First-principles data

BiCl6K2Li (R3) | DFT-LDA (remark: doubtful: it includes the strain energy of another functional's geometry) | formation energy from the elements -1.73 eV/atom
marcasite-type N2Ru | HSE | V/N 8.8 Å³/atom
AlB2-type ZrB2 (P6/mmm) | LAK | density of states within about 0.4 eV of the Fermi energy 0.106 states/eV per atom
N4TaTi2Zr (Pmm2) | r²SCAN | mass per unit volume 8.445 g cm⁻³ | mean nearest-neighbor separation 2.159 Å | lattice parameter a 3.009 Å | b 5.303 Å | lattice parameter c 5.225 Å | average nearest-neighbor distance at the 6-coordinate Ta site 2.190 Å
CSn7 (Pmm2) | GGA-PBEsol | lowest zone-centre optic mode frequency (negative when imaginary) 31.52 cm⁻¹
Heusler Co2MnSn, ε_[110] = +1.5%, uniaxial | GGA-PBEsol | lowest zone-centre optic mode frequency (negative when imaginary) 199.1 cm⁻¹
P2Se (P21/m), -0.75% biaxial strain in the (001) plane | DFT-LDA | calculated band gap Eg 0.00 eV
BC2Zn2 (I4/mmm) | PET-OMat-S (machine-learned potential) | bulk modulus 129 GPa
H2KPtRb (R3m) | r2SCAN+rVV10 | CBM effective mass 0.71 mₑ
CeNiO3 (R-3c) | GGA-PBEsol | mass per unit volume 7.627 g cm⁻³ | mean nearest-neighbor separation 2.007 Å | lattice parameter a 5.444 Å | lattice parameter c 12.56 Å | mean interatomic distance between cerium and its 9 nearest neighbouring atoms 2.523 Å
LaO (Fddd) | GGA-PBEsol (remark: doubtful) | λep 0.188 | electronic MFP λe (T = 300 K) 9.322 nm; vs experimental value: LaO (Fm-3m): electron–phonon coupling constant 0.68 (polycrystal, by McMillan's formula, McMillan equation)
NiP2 (P21/c) | r²SCAN | shortest interatomic distance involving Ni 2.170 Å